PBEsol run on HfZr2S6 (space group C2/m) (remark: doubtful) finished: average high-frequency dielectric constant = 11.39, directionally averaged long-wavelength refractive index = 3.375
r2SCAN run on CsBrF2 (space group P6_3/mmc, No. 194) finished: m_e* = 1.26 m_e
r2SCAN run on GdTeF (space group P4/nmm, No. 129) finished: min. optical phonon freq. at Γ (imag. as negative) = 68.97 1/cm
PET-OMat-S (machine-learned potential) run on WCoCuAl (space group P4mm) finished: min. optical phonon freq. at Γ (imag. as negative) = 140.6 1/cm
r2SCAN run on ZnGa3 (space group P-6m2, No. 187), with the lattice vectors of ZnAl3 finished: ρλ figure of merit for basal-plane transport = 5.022 10⁻¹⁶ Ω m², ρ_0 × λ (∥ c) = 6.369 10⁻¹⁶ Ω m²
MACE-MPA-0 (machine-learned potential) run on TaRuNiCu (space group Pmmm) finished: bulk modulus = 239 GPa
HSE06 run on ordered LiBa0.5Sr0.5Sb (space group P-3m1, No. 164) finished: computed VBM–CBM gap = 1.22 eV
WC run on ordered Hf0.5Zr0.5Cu (space group P4mm, No. 99) finished: formation energy = -0.16 eV atom⁻¹
TASK run on ordered Cd0.5Zn0.5S0.75Se0.25 (space group Pmm2, No. 25) finished: directional harmonic mean hole mass ⟨1/m_h*⟩⁻¹ = 0.473 m_e
rev-vdW-DF2 run on LaPt2Cd2 (space group I4/mmm, No. 139), with the lattice vectors of LaPt2Sn2 finished: near-Fermi-level density of states (DOS, window half-width ≈ 0.2 eV) = 0.657 states/eV per atom
LDA run on MgCu2Sn (space group Fm-3m) finished: near-Fermi-level density of states (DOS, window half-width ≈ 0.2 eV) = 0.261 states/eV per atom, Fermi-surface average of v_F = 9.074 10⁵ m/s
MACE-MPA-0 (machine-learned potential) run on In4Al3N2Sb5 (space group R3m, No. 160) finished: formation energy = 0.10 eV atom⁻¹
SevenNet-0 (machine-learned potential) run on Ga4PAsSb2 (space group Pmm2) (remark: without LO-TO splitting) finished: highest phonon wavenumber at q = 0 (without LO–TO splitting) = 295 1/cm
vdW-DF-cx run on Hf3SnSe8 (space group P-3m1, No. 164) (remark: doubtful: it includes the strain energy of another functional's geometry) finished: formation energy = -1.11 eV atom⁻¹
PET-OMAD-S (machine-learned potential) run on ScRh3B2 (space group P6/mmm, No. 191), under +4.5% shear between [0001] and [1-100] finished: min. optical phonon freq. at Γ (imag. as negative) = 35.22 1/cm
rigid-ion Morse (force field) run on spinel Ni2GeO4, biaxial ε_∥ = +2%, (001) plane (remark: without LO-TO splitting) finished: highest phonon wavenumber at q = 0 (without LO–TO splitting) = 869 1/cm
PBEsol run on BaCa3Te4 (space group Cmmm) finished: min. optical phonon freq. at Γ (imag. as negative) = 48.46 1/cm, average high-frequency dielectric constant = 6.797, directionally averaged long-wavelength refractive index = 2.607
HSE06 run on La2PdCuAl4 (space group Amm2, No. 38) (remark: without LO-TO splitting) finished: highest phonon wavenumber at q = 0 (without LO–TO splitting) = 343 1/cm
HSE06 run on ordered Mg0.5Zn0.5Te (space group I-42d, No. 122), biaxial ε_∥ = +1%, (110) plane finished: computed VBM–CBM gap = 2.58 eV
HSE06+D3(BJ) run on YBiO2I2 (space group P4mm) finished: formation energy = -2.16 eV atom⁻¹
r2SCAN run on VCrO2 (space group R-3m, No. 166) (remark: not the ground state; doubtful: it relaxed to a cell whose proportions differ from the given one's by over 8%) finished: min. optical phonon freq. at Γ (imag. as negative) = 134.6 1/cm
PET-MAD-S 1.6 (machine-learned potential) run on Cu2HgGeTe2SSe (space group Cm), +2.4% uniaxial strain along [001] finished: min. optical phonon freq. at Γ (imag. as negative) = 29.07 1/cm
PET-MAD-S 1.6+D3(BJ) (machine-learned potential) run on SrIn2O4 (space group Fd-3m, No. 227) finished: Tr(κ_L)/3 at room temperature = 9.493 W/(m·K), mean phonon thermal conductivity κ_ph at room temperature, excluding phonon-isotope scattering = 9.507 W/(m·K)
PBEsol run on ScAgZnAl (space group F-43m, No. 216), +3% biaxial strain in (001), no Poisson relaxation finished: Fermi-surface average of v_F = 7.583 10⁵ m/s, strain energy E_s = 17.93 meV atom⁻¹, half-trace of the in-plane stress tensor (compression negative) = 5.403 GPa
PBEsol run on CaZn2As2 (space group P-3m1) finished: volume per atom = 20.4 Å³ per atom; vs measured: volume = 21.03 Å³/atom (diffraction)
PET-OMat-S (machine-learned potential) run on Sc2Ir3Zn (space group P-3m1) finished: VRH shear modulus G = 54.65 GPa, Hill-averaged Young's modulus = 147.7 GPa, c11 = 257.2 GPa, c12 = 125.3 GPa, c13 = 112.0 GPa, c33 = 275.8 GPa
HSE06 run on MnHfH6 (space group R-3m) finished: formation energy = 0.09 eV atom⁻¹
PET-OMat-S (machine-learned potential) run on Sr2MnSnO6 (space group I4/m, No. 87), +2.4% biaxial strain in (001), no Poisson relaxation (remark: without LO-TO splitting) finished: highest phonon wavenumber at q = 0 (without LO–TO splitting) = 643 1/cm
r2SCAN run on InAg (space group P6_3/mmc, No. 194) (remark: without LO-TO splitting) finished: highest phonon wavenumber at q = 0 (without LO–TO splitting) = 171 1/cm
BEEF-vdW run on ordered SnS1.25Te0.75 (space group P3m1, No. 156) (remark: doubtful: it relaxed to a cell whose proportions differ from the given one's by over 8%) finished: formation energy = -0.25 eV atom⁻¹
SCAN+rVV10 run on K3BiF6 (space group R3, No. 146) finished: formation energy = -2.83 eV atom⁻¹
PBEsol run on YVO4 (space group I4_1/amd, No. 141) finished: volume per atom = 13.1 Å³ per atom; vs measured: volume = 13.28 Å³/atom (diffraction)